Computed values

Compound, Symmetry, System, Method, Remark, Formation energy [eV/atom], experiment
InGa2AlAs4, Cm, -, DFT (LDA), doubtful: it includes the strain energy of another functional's geometry, -0.3, -
WGeSi, "I4mm, tetragonal", -, DFT (r2SCAN), -, -0.1, -
Hf3Zr2TiN6, "P2/m, monoclinic", -, DFT (r2SCAN), doubtful: it includes the strain energy of another functional's geometry, -2.0, -
Hg3Mg3Se4S2, "Cm, monoclinic", -, DFT (LDA), doubtful: it includes the strain energy of another functional's geometry, -0.7, -
BiSeBr, Pnma, -, DFT (LDA), doubtful: it includes the strain energy of another functional's geometry, -0.6, -
alpha-potassium acid fluoride, -, -, DFT (PBEsol), -, -2.3, "formation enthalpy -920.1 kJ/mol (tetragonal, 298 K)"
RbYS2, "R-3m, rhombohedral", -, MACE-MPA-0 (machine-learned potential), -, -1.9, -
CdZn3S3Se, "R3m, rhombohedral", -, BLYP, doubtful: it includes the strain energy of another functional's geometry, -0.8, -
pyrochlore yttrium zirconate, -, -, DFT (r2SCAN), -, -3.8, Y2Zr2O7 (Fm-3m): formation enthalpy -985.18 kcal/mol (298 K)
BaSrAlNbO6, "I4/mmm, tetragonal", -, DFT (PBEsol), -, -3.0, -
Pt2SSe3, "P2/m, monoclinic", "2D slab, number of layers: 1", rev-vdW-DF2, -, -0.4, -
InGa2Al3P3As3, "Cm, monoclinic", -, PET-OMAD-S+D3(BJ) (machine-learned potential), -, -0.3, -
BiSbTe3, "P2_1/m, monoclinic", -, PBE+D3(BJ), -, -0.2, -
PtTe, "R-3m, rhombohedral", -, DFT (PBEsol), -, -0.3, -
AsSbSTe2, "C2/m, monoclinic", -, PBE+D3(BJ), -, -0.1, -
Rb2AgInBr6, "Fm-3m, cubic", -, DFT (PBE), -, -1.2, -
chalcopyrite CuTlSe2, -, -, PBE+D3(BJ), doubtful: it includes the strain energy of another functional's geometry, -0.2, "formation enthalpy -97.2 kJ/mol (298 K, EMF)"
Ru2CoCu, Pmmm, -, DFT (PBEsol), doubtful, 0.3, -
bismuth oxyselenide, "I4/mmm, tetragonal", -, DFT (PBEsol), -, -1.0, "formation enthalpy -437.7 kJ/mol, or -0.9072 eV/atom (298 K, temperature dependence of measured decomposition pressure)"
Mg2CdHg3Te6, "C2, monoclinic", -, LAK, doubtful: it includes the strain energy of another functional's geometry, -0.4, -
low cristobalite (silicon(IV) oxide), -, -, DFT (PBEsol), doubtful: it includes the strain energy of another functional's geometry, -2.9, "formation enthalpy -909 kJ/mol (α-cristobalite, 298 K)"
WReB, "Fmmm, orthorhombic", -, SevenNet-0 (machine-learned potential), -, -0.3, -
cubic caesium silver bismuth iodide, -, -, DFT (PBE), doubtful: it includes the strain energy of another functional's geometry, -1.0, -
Hf2ZrTi2N5, I4/mmm, -, PET-MAD-S 1.6 (machine-learned potential), -, -1.9, -
Cu3Sn, "Pmmn, orthorhombic", -, DFT (r2SCAN), doubtful: it includes the strain energy of another functional's geometry, 0.0, formation enthalpy -32.8 kJ/mol (orthorhombic Cu3Ti type)
Cd2HgSSe2, Imm2, -, PET-OMAD-S (machine-learned potential), -, -0.4, -
MgSnGe2O4, -, 2D slab, DFT (PBEsol), -, -1.4, -
chalcopyrite ZnSiP2, I-42d, -, DFT (LDA), -, -0.3, formation enthalpy -123.9 kJ/mol
antifluorite dilithium selenide, "Fm-3m, cubic", -, DFT (PBEsol), -, -1.3, formation enthalpy -96 kcal/mol (298 K)
Ti2NbAl8, "Cm, monoclinic", -, PET-OMat-S (machine-learned potential), -, -0.3, -
Sc3In2N5, Immm, -, DFT (r2SCAN), -, -1.3, -
Sn3SiS8, "C2, monoclinic", -, DFT (PBEsol), doubtful: it includes the strain energy of another functional's geometry, -0.4, -